Computed values

Experiment gives NdTe (Fm-3m) a volume of 31.26 Å³/atom (diffraction). r2SCAN+rVV10 predicts that NaCl-type neodymium monotelluride has a V/N of 31.7 Å^3/atom.

DFT-r2SCAN predicts that Pa1 Ti1 U1 (space group P6̄m2) has a V/N of 19.9 Å^3/atom.

r2SCAN+U predicts that MgVO2 (space group R-3m) has a V/N of 9.7 Å^3/atom.

DFT-r2SCAN predicts that Al4 Be1 Te7 (space group C2) has a V/N of 30.6 Å^3/atom.

Experiment gives (H3O)NO3 (Pna21) a volume of 9.20 Å³/atom (diffraction). r2SCAN+rVV10 gives (H3O)NO3 (space group R-3) a V/N of 9.0 Å^3/atom.

DFT-HSE06 predicts that Ge2SiO6 (space group P42/mnm) has a V/N of 8.7 Å^3/atom.

r2SCAN+U predicts that O4 Ti2 V1 (space group Fdd2) has a V/N of 10.6 Å^3/atom.

DFT-PBEsol gives Cu3 H1 Si1 (space group Pm3̄m) a V/N of 10.0 Å^3/atom.

Experiment gives Mo3S4 (R-3) a volume of 18.99 Å³/atom (diffraction). DFT-r2SCAN predicts that Chevrel-phase Mo₃S₄ has a V/N of 19.3 Å^3/atom.

DFT-r2SCAN predicts that Sc1 Se2 Te2 Y1 (space group P2₁) has a V/N of 28.1 Å^3/atom.

DFT-HSE06 predicts that HgZnSe2 (space group Pna21) has a V/N of 26.1 Å^3/atom.

DFT-PBEsol gives Nb1 Re1 Si1 (space group P6̄2m) a V/N of 14.7 Å^3/atom.

DFT-r2SCAN gives Mg1 Nb2 O4 (space group P6₃/mmc) a V/N of 12.0 Å^3/atom.

DFT-r2SCAN predicts that Al3 Cu1 Ni1 (space group Cmcm) has a V/N of 14.0 Å^3/atom.

DFT-r2SCAN predicts that Al1 Fe2 V1 (space group Fm3̄m) has a V/N of 11.3 Å^3/atom.

In experiments on Cs2In3 (I-4m2), the volume is 39.42 Å³/atom (diffraction). DFT-r2SCAN predicts that Cs2In3 (space group I4/mmm) has a V/N of 40.7 Å^3/atom.